First-principles data

AM05 gives Mg₁₀GeBi (C2, no. 5) (+1.6% biaxial strain in the (001) plane) a volume of 22.8 Å³ per atom.

GGA-PBE predicts that Ti₂TaNbW₄ (P2/m, no. 10) (+0.75% uniaxial strain along [100]) has an average DOS within approximately ±0.2 eV of the Fermi level of 1.134 states/eV per atom.

GGA-PBEsol predicts that magnesium oxide (+1.6% biaxial strain in the (111) plane, other dimensions held) has a ΔE vs. the undeformed cell of 5.956 meV/atom and an avg. in-plane stress (+ = tension) of 6.146 GPa.

GGA-PBE predicts that wolframite indium tantalate has an avg. NN distance at the In site (8 neighbors) of 2.471 Å.

r²SCAN gives Ta2SiGe (Pmm2) (+0.5% uniaxial strain along [010]) (remark: without LO-TO splitting) a highest optical phonon frequency at Γ of 369 cm-1.

PBE0@PBE gives orthorhombic perovskite strontium hafnate (Pnma, no. 62) a computed E_gap of 6.78 eV. As measured, SrHfO3 (Pnma) has a band gap of 6.1 eV (film, spectroscopic ellipsometry).

PBE+D3(BJ) predicts that wurtzite zinc telluride has a lowest optical phonon frequency at Γ (imaginary shown as negative) of 39.87 cm-1.

GGA-PBE predicts that Hf₂CSi (R-3m, no. 166) has a volume of 15.6 Å³ per atom.

rSCAN predicts that a sheet of NiSnO2Cl2 (+1.5% uniaxial strain along a shortest lattice vector, other dimensions held) has a largest single-site spin moment (m_max) of 1.609 μ_B.

GGA-PBE gives CdHgIn2Al2O8 (Pm) (-2.4% biaxial strain in the (001) plane) a maximum first-shell In–neighbour separation r_max of 2.228 Å and a strain along the (001) plane normal of 2.003 %.

GGA-PBE gives Ga₂Cu (P4/mmm, no. 123) (on the lattice of Al2Cu) (remark: without LO-TO splitting) a highest optical phonon frequency at Γ of 242 cm-1.

MACE-MPA-0+D3(BJ) (machine-learned potential) predicts that MgSnZn₂O₄ (P-42m, no. 111) has a lowest optical phonon frequency at Γ (imaginary shown as negative) of 72.76 cm-1.

r²SCAN gives NiAs-type AuSn (+1.5% shear strain between [0001] and [11-20]) an average DOS within approximately ±0.2 eV of the Fermi level of 0.309 states/eV per atom, a ⟨v_F⟩ of 11.83 10⁵ m/s, a ΔE vs. the undeformed cell of 0.378 meV/atom and a shearing stress of 0.365 GPa.

rev-vdW-DF2 gives SnCd₃S₄ (P4/mmm, no. 123) a volume of 21.4 Å³ per atom.

PBEsol0 predicts that Pb2ZrTiO6 (P4/mmm) has a computed smallest direct gap of 3.541 eV.

MACE-MPA-0 (machine-learned potential) predicts that CsAgO (I4/mmm, no. 139) (started as I4/m) has a volume of 28.2 Å³ per atom. Experimentally, it has a volume of 26.96 Å³/atom (diffraction).

DFT-LDA predicts that Al₄N₃P (P3m1, no. 156) (remark: doubtful: it includes the strain energy of another functional's geometry) has a formation energy from the elements of -0.85 eV per atom.

GGA-PBEsol predicts that ordered AlP₀.₂₅As₀.₇₅ (Pmm2, no. 25) has a formation energy from the elements of -0.46 eV per atom.

HSE06@PBE gives sodium zinc orthosilicate (Pc, no. 7) (+1.2% biaxial strain in the (001) plane) a computed E_gap of 5.09 eV.

GGA-PBE gives δ-tungsten mononitride (P-6m2, no. 187) (+1.2% biaxial strain in the (0001) plane) a volume of 10.5 Å³ per atom. In the lab, unstrained WN (P-6m2) shows a volume of 10.23 Å³/atom (diffraction).

optB88-vdW gives ordered In₀.₅Ga₀.₅N (P3m1, no. 156) (-1% biaxial strain in the (10-10) plane) a ΔE vs. the undeformed cell of 2.425 meV/atom and an avg. in-plane stress (+ = tension) of -2.650 GPa.

SevenNet-0 (machine-learned potential) predicts that In₃AlSb₃As (Pmmm, no. 47) (+0.8% uniaxial strain along [100]) has a ΔE vs. the undeformed cell of 0.227 meV/atom and a uniaxial stress (tension positive) of 0.350 GPa.

r2SCAN+D4 predicts that ordered Sb₂Se₁.₅S₁.₅ (Pmn2₁, no. 31) (-0.8% biaxial strain in the (010) plane) has a computed smallest direct gap of 1.099 eV. When Sb2Se1.5S1.5 (alloy, Pnma) is measured, the band gap is 1.33 eV (nanostructure, optical absorption).

PBE+U gives Cs₂NiP₂O₇ (Cc, no. 9) a largest single-site spin moment (m_max) of 1.800 μ_B.